Computed values

Formula	Space group	System	Theory	Remark	Result	expt.
Fe₂CoPd	P4/mmm	-1.2% equibiaxial strain in (001)	EAM (force field)	-	atomic volume 12.4 Å^3/atom	-
perovskite KMgF₃	Pm3̄m	-	r²SCAN	-	lowest zone-centre optic mode frequency (negative when imaginary) 158.8 cm^-1; average high-frequency dielectric constant 2.026; polarization-averaged long-wavelength refractive index 1.423; signed birefringence (n_ε − n_ω) 0.000	electronic permittivity = 1.85 (single crystal, infrared reflectivity at room temperature), refractive index = 1.404 (at 632.8 nm)
Cu₂ScAlO₄	P3̄m1	keeping the Cu₂GaAlO₄ lattice	GW (G0W0@PBEsol)	-	calculated E_g^dir 3.227 eV	-
GeTeSe4	Cmmm	at 3 GPa	GGA-PBEsol	-	D_calc 5.707 g/cm3; relative volume change -4.952 %	-
Ta₃NbC₄	P6̄m2	-	r²SCAN	-	heat of formation -0.58 eV/atom	-
SnHf3O8	P3m1	-	GGA-PBE	-	calculated energy band gap 3.87 eV	-
GeHf₂N₄	P2₁/m	-	GGA-PBE	doubtful	orientationally averaged effective hole mass (harmonic average) 1.381 m0	-
Sc₃AlN₄	Cmmm	-	GGA-PBE	-	heat of formation -1.88 eV/atom	-
CsScCl₄	P4₂/nmc	+2% (001) biaxial strain, out-of-plane dimension fixed	GGA-PBEsol	doubtful	electron effective mass m* 4.06 m0	-
YInAl₂N₄	C2/m	-	GW (G0W0@PBEsol)	-	calculated E_g^dir 2.943 eV	-
MgMnO2	Cm	-	rigid-ion Morse (force field)	doubtful: it relaxed to a cell whose proportions differ from the given one's by over 8%	θ_D from the mean sound velocity 350.0 K	-
BiSbSTe₂	-	two-dimensional crystal	LDA	-	calculated energy band gap 0.71 eV	-
GeO2	I41/amd	-	GGA-PBEsol	-	D_calc 5.508 g/cm3; average nearest-neighbor distance 1.878 Å; cell length a 3.722 Å; c 9.107 Å; mean Ge-site bond distance (CN = 6) 1.895 Å	GeO2 (amorphous): density = 3.63 g/cm³ (290 K)
hcp Cu	-	-2.4% equibiaxial strain in (112̄0)	ADP (force field)	-	lowest zone-centre optic mode frequency (negative when imaginary) 114.0 cm^-1	-
HfZrSe₄	I4̄m2	pressurized to 1.5 GPa	GGA-PBEsol	-	cell length a 5.246 Å; c 10.58 Å; D_calc 6.678 g/cm3; average nearest-neighbor distance 2.620 Å; shortest center-to-vertex distance in the Hf coordination polyhedron 2.618 Å; maximum first-shell bond length around hafnium 2.623 Å	-
AgNiPBr	R3m	-	GGA-PBE	doubtful: it includes the strain energy of another functional's geometry	heat of formation -0.06 eV/atom	-